First-principles data

WC predicts that Cs₂MnSe₂ (Ibam, #72) has a maximum spin magnetic moment on a single atom of 4.130 μ_B.
PBE gives ordered Hf₀.₂₅Zr₀.₂₅Ti₀.₅O₂ (Pmm2, #25) (remark: doubtful: it includes the strain energy of another functional's geometry) a heat of formation of -3.3 eV per atom.
When CaF2 (Fm-3m) is measured, the formation enthalpy is -290.3 kcal/mol. PBE+D3(BJ) predicts that CaF₂ (calcium fluoride) (P4/mmm, #123) has a heat of formation of -4.0 eV per atom.
PBEsol gives Ti₂W₅ (Fmmm, #69) (+2% uniaxial strain along [100], other dimensions held) a DOS near E_F (about ±0.2 eV) of 0.860 states/eV per atom, an elastic strain energy of 7.419 meV atom⁻¹ and a uniaxial stress (tension positive) of 7.751 GPa.
WC gives LiGaNb₂O₆ (Pmm2, #25) (at 8 GPa) a DOS near E_F (about ±0.2 eV) of 0.393 states/eV per atom.
MS2 gives AlBAsSb (R3m, #160) a DOS near E_F (about ±0.2 eV) of 0.122 states/eV per atom.
In experiments on CdO (rocksalt, Fm-3m), the highest zone-centre phonon is 262 cm⁻¹ (infrared measurements). PET-OMAD-S (machine-learned potential) predicts that CdO (cadmium oxide) (P4₂/mnm, #136) (remark: without LO-TO splitting) has a top zone-centre optical mode of 476 cm-1.
rev-vdW-DF2 gives Ti₂PtSe₂Te₄ (P3m1, #156) (-3% uniaxial strain along [11-20]) a DOS near E_F (about ±0.2 eV) of 0.498 states/eV per atom, an elastic strain energy of 4.399 meV atom⁻¹ and a uniaxial stress (tension positive) of -1.944 GPa.
Experimentally, Sn (Fd-3m) has a volume of 34.19 Å³/atom (diffraction). PBE predicts that gray tin (tin) has a volume of 37 A^3/atom.
rigid-ion Morse (force field) predicts that ordered ZrGe₀.₅Si₀.₅O₄ (I4̄, #82) (+1.2% uniaxial strain along [110]) has an elastic strain energy of 1.639 meV atom⁻¹ and a uniaxial stress (tension positive) of 4.246 GPa.
PBE predicts that TaTiC₂ (P4/mmm, #123) (at 5 GPa) has a DOS near E_F (about ±0.2 eV) of 0.286 states/eV per atom and a Fermi-surface average of v_F of 7.165 10⁵ m/s.
LDA gives Hg₂ZnTe₃ (Imm2, #44) (-0.75% biaxial strain in the (010) plane) a volume of 31 A^3/atom.
Experimentally, PbS (Fm-3m) has a volume of 25.86 Å³/atom (120 K, diffraction). AM05 predicts that B1 lead sulfide has a volume of 26 A^3/atom.
PBE predicts that monoclinic hafnium oxide (-1.5% biaxial strain in the (100) plane) has an electron effective mass m* of 1.56 m0.
rSCAN gives LuGaAl₂O₆ (Cm, #8) a volume of 11 A^3/atom.
PET-OMat-S (machine-learned potential) gives Co₄Cu₃ (P3m1, #156) (+3% shear strain between [1-100] and [11-20]) an elastic strain energy of 2.242 meV atom⁻¹ and a shear component of the stress tensor of 2.120 GPa.
PBEsol gives Ta₂NbMoC₄ (C2/m, #12) a shortest Mo nearest-neighbour distance of 2.210 Å and a distance from Mo to its farthest first-shell neighbor of 2.221 Å.
MACE-MPA-0 (machine-learned potential) predicts that HfCo₆Si₂Ge₄ (P6̄m2, #187) has a volume of 13 A^3/atom.
PBE+D3 gives In2GaSb3 (P3m1) a volume of 34 A^3/atom.
r²SCAN gives Ga₃P₂Sb (P2/m, #10) a volume of 19 A^3/atom.
GFN1-xTB (tight binding) gives W4S3Se5 (P3m1) (-1.5% biaxial strain in the (0001) plane) an elastic strain energy of 5.615 meV atom⁻¹ and an average in-plane stress (tensile positive) of -3.440 GPa.
MACE-MPA-0+D3(BJ) (machine-learned potential) gives a sheet of BiSbTe3 (-0.5% biaxial strain in its plane) an elastic strain energy of 0.354 meV atom⁻¹ and an average in-plane stress (tensile positive) of -0.353 N/m.
PBEsol gives TiNbO₄ (I4̄m2, #119) (+3% uniaxial strain along [001]) a unit-cell parameter a of 3.869 Å, a lattice parameter c of 9.859 Å, a density of 4.608 g cm⁻³, an average nearest-neighbor distance of 1.983 Å, a shortest Nb nearest-neighbour distance of 1.982 Å and a distance from Nb to its farthest first-shell neighbor of 2.026 Å.
LDA gives ordered RbCaAs₀.₅Sb₀.₅ (P4mm, #99) a bulk modulus B of 23 GPa.
As measured, unstrained ZrSiS (tetragonal layered, P4/nmm) has a band gap of 0 eV (metallic, no gap). PBEsol predicts that ZrSiS (zirconium silicon sulfide) (P4/nmm, #129) (+0.8% biaxial strain in the (110) plane) has a computed band gap of 0.0 eV.
PBE+U gives Ba₂CrO₄ (Pnma, #62) a maximum spin magnetic moment on a single atom of 1.950 μ_B.
r²SCAN+D3(BJ)-ATM predicts that BaAl2ZrO6 (R32) has a volume of 11 A^3/atom.
Experimentally, Te (P3221) has a bulk modulus of 23 GPa (measurement temperature between 1 and 300 K). PBE predicts that trigonal Te (P3221) has a bulk modulus B of 21 GPa.
PBE predicts that AuCuSnSb (P3m1, #156) (on the lattice of AuCuSnBi) has a DOS near E_F (about ±0.2 eV) of 0.458 states/eV per atom, a polarization-averaged intraband plasma energy of 6.511 eV, an intraband plasma frequency ω_p (E ∥ ab) of 6.919 eV, an ω_p ∥ c of 5.607 eV, a directionally averaged resistivity–mean free path product of 11.31 10⁻¹⁶ Ω m² and a resistivity–mean free path product in the basal plane of 10.22 10⁻¹⁶ Ω m².
r²SCAN gives TiMo (R3̄m, #166) a volume of 16 A^3/atom.
PBEsol predicts that NiCu₂Al₃ (P4/mmm, #123) has a unit-cell parameter a of 2.953 Å, a lattice parameter c of 8.579 Å, a density of 5.920 g cm⁻³ and an average nearest-neighbor distance of 2.516 Å.
In experiments on Ga0.5In0.5N (alloy, wurtzite, P63mc), the band gap is 1.75 eV (film, 295 K, optical absorption). B3LYP gives ordered Ga₀.₅In₀.₅N (P3m1, #156) (at 0.5 GPa) a computed minimum vertical band gap of 1.532 eV.